Computed values

FeO3Sb (space group #161), (0001) biaxial strain, ε = +0.5% / DFT (PBEsol) / lattice constant a: 5.587 Å / lattice constant c: 13.81 Å / density: 6.018 g/cm³ / mean distance to the nearest neighbour: 1.954 Å / shortest distance from Fe to its first shell of neighbours: 1.922 Å / longest distance from Fe to its first shell of neighbours: 2.151 Å
AsPd5Tl (space group #123) / DFT (PBEsol) / density of states within about 0.2 eV of the Fermi level: 0.150 states/eV per atom
InP (space group P63/mmc) / DFT (r2SCAN) / volume: 21.1 Å³/atom; vs experimental value: InP (F-43m): volume = 25.41 Å³/atom (diffraction)
ordered MoS0.5Se1.5, 2D form, in-plane ε_xx = ε_yy = +2.25% / DFT-LDA (remark: doubtful) / electron affinity: 4.05 eV
ordered Hf0.25Ti0.75O2 (space group #71), (001) biaxial strain, ε = +1.5% / DFT (PBEsol) / lowest optical phonon at the zone centre (negative if imaginary): -140.9 cm⁻¹ / mean electronic relative permittivity: 7.137 / long-wavelength refractive index (mean over directions): 2.672
Ba2CuO2Cl (space group R-3m), -2% biaxial strain in the (0001) plane / DFT (PBEsol) / calculated smallest direct gap: 2.387 eV
ordered Sn0.5Ge0.5S0.25Se0.75 (space group #6), under +5.4% shear between [010] and [001] / HSE06@PBE / calculated smallest direct gap: 1.375 eV
Co2FeNi (space group #187) / EAM (force field) / shear modulus (Hill average): 56.66 GPa / Young's modulus (Hill average): 152.6 GPa / elastic constant C11: 247.3 GPa / elastic constant C12: 157.6 GPa / elastic constant C13: 94.07 GPa / elastic constant C33: 306.3 GPa
AlO6ScY2 (space group #123) / B3LYP / calculated band gap: 4.31 eV
anatase titania, (100) biaxial strain, ε = +1.6% / DFT (PBE) / hole mass (harmonic mean over directions): 1.526 m_e / energy relative to the unstrained cell: 4.352 meV/atom / mean in-plane stress, positive in tension: 3.841 GPa; vs experimental value: unstrained TiO2 (anatase, I41/amd): hole mass = 0.8 m_e
zirconium mononitride (space group #194), starting prototype: wurtzite / PET-OMAD-S (machine-learned potential) / energy relative to the NiAs type structure: -171.2 meV/atom
TiSi (space group Cmmm), +4.5% biaxial strain in the (001) plane / DFT (PBE) (remark: without LO-TO splitting) / highest zone-center phonon frequency: 338 cm-1
zinc blende gallium antimonide (space group #216) / SCAN (remark: without LO-TO splitting) / highest zone-center phonon frequency: 206 cm-1; vs experimental value: highest zone-centre phonon = 226 cm⁻¹ (by Raman scattering, on a bulk sample)
HfTiB2 (space group Pmc21), -1.5% biaxial strain in the (001) plane / DFT (PBE) / volume: 11.6 Å³/atom
BiFe6Ga (space group #187) / SevenNet-0 (machine-learned potential) / formation energy: 0.08 eV/atom
nonacobalt octasulfide (space group #225), +1.5% (110) biaxial strain, out-of-plane dimension fixed / DFT (r2SCAN) / density of states within about 0.4 eV of the Fermi level: 0.446 states/eV per atom / energy relative to the unstrained cell: 5.708 meV/atom / mean in-plane stress, positive in tension: 4.618 GPa
Co7Mn (space group #123), [100] axis strained by +4.5%, remaining dimensions unchanged / DFT (PBEsol) / mean distance to the nearest neighbour: 2.428 Å / shortest distance from Mn to its first shell of neighbours: 2.470 Å / longest distance from Mn to its first shell of neighbours: 2.527 Å
KLaSn2O6 (space group P4/mmm), -1.5% uniaxial strain along [001] / PBE+D3(BJ) / hole mass (harmonic mean over directions): 1.849 m_e
Nb5C2N3 (space group R-3m), +1% biaxial strain in the (10-10) plane / DFT (PBE) / lattice constant c: 39.19 Å / density: 7.897 g/cm³ / mean distance to the nearest neighbour: 2.205 Å / shortest distance from C to its first shell of neighbours: 2.181 Å / longest distance from C to its first shell of neighbours: 2.197 Å / strain normal to the (10-10) plane: -0.743 %
Ag2Ni3Sn2 (space group #8) / MACE-MPA-0 (machine-learned potential) / volume: 17.2 Å³/atom
Li2AgNbO4 (space group P-6m2) / PET-MAD-S 1.6 (machine-learned potential) / volume: 13.0 Å³/atom
BFN (space group #123) / DFT (PBEsol) / lattice constant a: 3.993 Å / lattice constant c: 8.261 Å / density: 6.548 g/cm³ / mean distance to the nearest neighbour: 2.138 Å / shortest distance from O to its first shell of neighbours: 1.962 Å / longest distance from O to its first shell of neighbours: 2.169 Å
ordered Cs2Hf0.5Ti0.5Cl6 (space group #166) / DFT (PBEsol) / formation energy: -2.01 eV/atom
SeTe2Zn3 (space group #12) / DFT (PBEsol) / volume: 21.3 Å³/atom